DFT results

| formula | symmetry | case | functional | remark | result | lab value |
|---|---|---|---|---|---|---|
| PdPtNi$_{2}$GeSi | P4mm, No. 99 | -0.8% uniaxial strain along [110] | HSE06 | - | theoretical E$_{g}$ 0.0 eV | - |
| RbNa$_{4}$AuP$_{2}$ | R-3m, No. 166 | - | PET-MAD-S 1.6+D3(BJ) (machine-learned potential) | - | compression modulus 23 GPa | - |
| MgAg$_{2}$Al$_{2}$ | C2/m, No. 12 | at 4.5 GPa | HSE06 | without LO-TO splitting | highest phonon wavenumber at q = 0 (without LO–TO splitting) 349 1/cm | - |
| tetragonal LaVO$_{4}$ | - | at 3 GPa | TPSS | - | V/N 15 Å³ per atom | LaVO4 (P21/c) at ambient pressure: volume 13.90 Å³/atom (293 K, diffraction) |
| V$_{2}$MoO$_{8}$ | Cmm2, No. 35 | - | r2SCAN | without LO-TO splitting | highest phonon wavenumber at q = 0 (without LO–TO splitting) 1007 1/cm | - |
| BeP | C2/m, No. 12 | - | PBEsol | without LO-TO splitting | highest phonon wavenumber at q = 0 (without LO–TO splitting) 658 1/cm | - |
| ZnPt$_{2}$In | Pmm2, No. 25 | on the lattice of MgPt2In | HSE06 | - | average DOS within approximately ±0.2 eV of the Fermi level 0.246 states/eV per atom; Fermi velocity averaged over the Fermi surface 12.14 10⁵ m/s | - |
| Ta2Ru | I4/mmm | - | r2SCAN | - | formation enthalpy -0.3 eV per atom | - |
| SnTi$_{3}$CGe$_{3}$ | P3m1, No. 156 | - | PBEsol | without LO-TO splitting | highest phonon wavenumber at q = 0 (without LO–TO splitting) 725 1/cm | - |
| YHfZr$_{2}$N | P4/mmm, No. 123 | - | PBEsol | - | wavenumber of the lowest-lying optical phonon at the Brillouin zone centre (negative if imaginary) 114.7 1/cm | - |
| ω-Ti | - | - | MEAM (force field) | - | wavenumber of the lowest-lying optical phonon at the Brillouin zone centre (negative if imaginary) 75.30 1/cm | - |
| SnTe | Pnma | at 4 GPa | LDA | without LO-TO splitting | highest phonon wavenumber at q = 0 (without LO–TO splitting) 145 1/cm | - |
| ordered In$_{0.5}$Ga$_{0.5}$As$_{0.25}$Sb$_{0.25}$P$_{0.5}$ | Pm, No. 6 | at 2 GPa | HSE06 | without LO-TO splitting | highest phonon wavenumber at q = 0 (without LO–TO splitting) 373 1/cm | - |
| CoAl$_{4}$ | I4/mmm, No. 139 | - | MS1 | - | formation enthalpy -0.3 eV per atom | CoAl4 (γ): formation enthalpy -161 kJ/mol, or -0.334 eV/atom |
| 4Hb-TaS$_{2}$ | - | +1% biaxial strain in the (0001) plane | optB86b-vdW | - | average DOS within approximately ±0.4 eV of the Fermi level 0.538 states/eV per atom; ΔE vs. the undeformed cell 2.618 meV per atom; avg. in-plane stress (+ = tension) 2.315 GPa | - |
| cinnabar-type HgO | - | +1.5% biaxial strain in the (11-20) plane | rVV10 | - | theoretical E$_{g}$ 0.9 eV | unstrained HgO (montroydite, Pnma): band gap 1.9 eV |
| ordered CuS$_{0.4}$Se$_{0.2}$Te$_{0.4}$ | R3m, No. 160 | - | HSE06 | - | formation enthalpy -0.1 eV per atom | - |
| Al2PdV | P4/mmm, no. 123 | - | HSE06 | - | average DOS within approximately ±0.2 eV of the Fermi level 0.529 states/eV per atom; Fermi velocity averaged over the Fermi surface 4.196 10⁵ m/s; isotropic shear modulus μ (Hill approximation) 64.66 GPa; E$_{Hill}$ 171.0 GPa; C11 233.1 GPa; C12 138.5 GPa | - |
| Pd5InAs | P4/mmm | - | rVV10 | - | average DOS within approximately ±0.2 eV of the Fermi level 0.196 states/eV per atom | - |
| Y$_{3}$Se$_{2}$SF$_{3}$ | R32, No. 155 | - | PBEsol | - | static ε$_{r}$ 18 | - |
| Ir$_{2}$RhZn | I-4m2, No. 119 | - | SevenNet-0 (machine-learned potential) | - | isotropic shear modulus μ (Hill approximation) 45.67 GPa; E$_{Hill}$ 129.0 GPa; C11 281.3 GPa; C12 214.6 GPa; C13 238.9 GPa; C33 273.7 GPa | - |
| AuCu2Mg | I-4m2, no. 119 | - | PBEsol | - | wavenumber of the lowest-lying optical phonon at the Brillouin zone centre (negative if imaginary) 106.7 1/cm; 300 K lattice-scattering resistivity in the basal plane 4.182 micro-ohm cm; c-axis electron-phonon resistivity at 300 K 3.721 micro-ohm cm; λ 0.217; electronic mean free path ℓ at 300 K 21.33 nm | - |
| ordered Sr$_{0.5}$Ca$_{0.5}$Br | R-3m, No. 166 | - | HSE06 | - | V/N 44 Å³ per atom | - |
| YGaH$_{6}$ | R-3m, No. 166 | +2% biaxial strain in the (0001) plane | r2SCAN | - | wavenumber of the lowest-lying optical phonon at the Brillouin zone centre (negative if imaginary) -568.9 1/cm | - |